Computed values

- Zr9Mo4Co (P63/mmc): r2SCAN theoretical density 7.46 g/cm^3, formation energy with respect to competing phases 6 meV atom⁻¹, cohesive energy (E<sub>coh</sub>) 5.70 eV atom⁻¹, Fermi-level density of states 0.91 per eV per atom
- rhombohedral Ti<sub>4</sub>CN<sub>3</sub> (R-3m): r2SCAN with the coupling to phonons linear specific heat coefficient at the r2SCAN level 10.51 mJ/(mol K²)
- A15 trivanadium silicide (Pm-3n), (210) face: r2SCAN work function Φ 4.35 eV; vs experiment: V3Si (A15 (beta-tungsten structure), Pm-3n): work function = 4.4 eV ((001) face, previous measurement quoted)
- double perovskite strontium nickel molybdate (I4/m): r2SCAN+DMFT at 600 K with no U on the anions, paramagnetic, at long wavelengths long-wavelength refractive index from DMFT 2.349
- orthorhombic Mg<sub>2</sub>SrO<sub>3</sub> (Immm): HSE06 calculated energy band gap 4.99 eV
- monoclinic Sr<sub>3</sub>WO<sub>6</sub> (tristrontium tungstate) (P2<sub>1</sub>/c): r2SCANh, of the electrons alone, at long wavelengths double refraction 0.025, index of refraction 1.938
- MgZrN2 (I41/amd): AMSET (on r2SCAN's bands) electron mobility in the photodiode 459.8 cm² V⁻¹ s⁻¹, hole drift mobility in the photodiode 134.1 cm² V⁻¹ s⁻¹
- orthorhombic InAsSe (Pnma): HSE06 calculated energy band gap 1.18 eV
- tetragonal AlMnSi (I4mm): Boltzmann equation in r2SCAN lattice thermal conductivity anisotropy ratio κ<sub>max</sub>/κ<sub>min</sub> at room temperature (BTE, r2SCAN) 1.16, κ<sub>lat</sub> along the lowest-conductivity axis (T = 300 K, BTE, r²SCAN) 32.18 W m-1 K-1, mean fractional phonon linewidth ⟨Γ/ω⟩ at room temperature from r²SCAN 0.5 %, orientation-averaged phonon thermal conductivity at room temperature from r²SCAN Boltzmann transport calculations 35.64 W m-1 K-1
- Ni3As2 (Ibam): r2SCAN V/N 13.2 Å3/atom
- monoclinic Ni<sub>3</sub>Zn<sub>3</sub>Sb<sub>4</sub>O<sub>16</sub> (P2<sub>1</sub>/c): r2SCAN+U formation energy -1.47 eV atom⁻¹
- cubic Sn<sub>3</sub>Te<sub>4</sub> (Pm-3m): r2SCAN+rVV10 calculated energy band gap 0.00 eV
- orthorhombic W<sub>3</sub>B (Cmcm), (021) face: r2SCAN surface energy 3.24 J/m²
- Zn3Ga2O6 (R3m): HSE06 calculated smallest valence-to-conduction band separation at the same k-point 2.81 eV
- triclinic CdAg<sub>2</sub>SiTeSe<sub>3</sub> (P1), (011) face: r2SCAN (remark: may be polar) surface energy 0.31 J/m²
- C54 titanium disilicide (Fddd): r2SCAN phonon-limited resistivity at room temperature along the most conductive direction (r2SCAN, with any spin-orbit correction) 10.34 micro-ohm cm